{"formula": "4H-SnSe2", "sg": "P63mc", "case": "sheet, 3 layers", "expt.": "bulk SnSe2 (CdI2 type (C6), P-3m1): smallest direct gap = 1.62 eV (direct transition, optical absorption)", "xc": "HSE06@PBE", "calculated smallest direct gap [eV]": 1.364}
{"formula": "Ga3AlN3P", "sg": "Cm", "case": "(010) surface, 5.0 Å film", "xc": "DFT (r2SCAN)", "ionization potential [eV]": 5.53}
{"formula": "HfSn2", "sg": "P6_222", "case": "(0001) face, 12.6 Å thick film", "xc": "PET-MAD-S 1.6 (machine-learned potential)", "surface energy [J/m²]": 1.30}
{"formula": "HfZrO4", "sg": "P21/m", "case": "(010) surface, 7.1 Å film", "xc": "PW91", "electron affinity [eV]": 2.34}
{"formula": "ZrSnTe4", "case": "neutral Te vacancy (next to 2 Sn and 1 Zr) in a sheet, 36-atom cell", "xc": "r2SCAN+D3(BJ)", "work function [eV]": 5.25}
{"formula": "4H hexagonal Ag", "case": "(0001) face, 12.1 Å thick film", "xc": "DFT-PBE", "density of states within about 0.2 eV of the Fermi level [states/eV per atom]": 0.290}
{"formula": "LaTiGe2", "sg": "Cmcm", "xc": "SevenNet-l3i5 (machine-learned potential)", "energy of formation [eV per atom]": -0.71}
{"formula": "CsTlClI", "sg": "P4mm", "case": "(110) face, 6.8 Å thick film", "xc": "DFT-PBEsol", "ionization potential [eV]": 4.91}
{"formula": "InOF", "sg": "Fddd", "case": "substitutional Zn impurity at the In site (Zn_In), substituted fraction x = 1/8", "xc": "DFT (LDA)", "net spin moment of the cell [μB]": 0.927, "largest spin moment on one atom [μB]": 0.179}
{"formula": "Ni2InBi", "sg": "Pmn21", "case": "(100) surface, 6.0 Å film", "xc": "PW91", "work function [eV]": 4.21}
{"formula": "HfN", "sg": "P6_3/mmc", "expt.": "HfN (B1, Fm-3m): formation enthalpy = -88.2 kcal/mol (298 K)", "xc": "SevenNet-0 (machine-learned potential)", "energy of formation [eV per atom]": -1.77}
{"formula": "YInSSe2", "sg": "R3m", "case": "ultrathin sheet, 2L", "xc": "PBE+D3(BJ)", "mean electron mass [electron masses]": 0.47}
{"formula": "Co2C", "sg": "Pnnm", "case": "(001) face, 7.1 Å thick film", "xc": "DFT-PBE", "density of states within about 0.2 eV of the Fermi level [states/eV per atom]": 1.460}
{"formula": "Nb7MoN8", "sg": "Pmm2", "case": "neutral Nb vacancy (site 5 of 5), 32-atom cell", "xc": "DFT (r2SCAN)", "density of states within about 0.4 eV of the Fermi level [states/eV per atom]": 0.276}
{"formula": "W4S7Te", "sg": "Cm", "case": "ultrathin sheet, 1-layer", "xc": "PBE+D3(BJ)", "cleavage energy [J/m²]": 0.54}
{"formula": "WC-type NbN", "case": "(11-20) face, 10.4 Å thick film", "xc": "DFT-PBE", "surface energy [J/m²]": 2.85}
{"formula": "MoSeTe", "case": "sheet", "xc": "r2SCAN+SOC", "remark": "doubtful", "electron affinity [eV]": 4.94}
{"formula": "BaSrCuO3", "sg": "Imm2", "case": "(010) face, 6.0 Å thick film", "xc": "DFT (LDA)", "work function [eV]": 3.43}
{"formula": "SnO2", "sg": "P3221", "case": "(0001) surface, 10.4 Å film", "expt.": "SnO2 (rutile, P42/mnm): ionisation energy = 8.5 eV", "xc": "DFT (LDA)", "ionization potential [eV]": 7.62}
{"formula": "Mg5Pb", "sg": "P-62m", "case": "(10-10) face, 4.8 Å thick film", "xc": "DFT-PBEsol", "work function [eV]": 3.57}
{"formula": "Pd2Ni3", "sg": "C2/m", "case": "(001) face, 10.9 Å thick film", "xc": "DFT-PBE", "density of states within about 0.2 eV of the Fermi level [states/eV per atom]": 1.568, "spin polarisation near the Fermi level [%]": -78.30, "largest spin moment on one atom [μB]": 0.864}
{"formula": "MgGeN2", "sg": "P3m1", "case": "(11-20) face, 8.0 Å thick film", "xc": "PBE+D3", "electron affinity [eV]": 3.94}
{"formula": "SnSi4GeC4", "sg": "Cm", "xc": "DFT (r2SCAN)", "remark": "doubtful: it includes the strain energy of another functional's geometry", "energy of formation [eV per atom]": 0.15}
{"formula": "MgI2O6", "sg": "P21", "case": "F substituting for O (site 1 of 6), 4.17% F", "xc": "DFT-PBE", "lattice constant a [Å]": 5.553, "lattice constant b [Å]": 5.453, "lattice constant c [Å]": 9.496, "mean distance from the doped site to its nearest neighbour [Å]": 1.979, "change in volume per atom [%]": 1.386}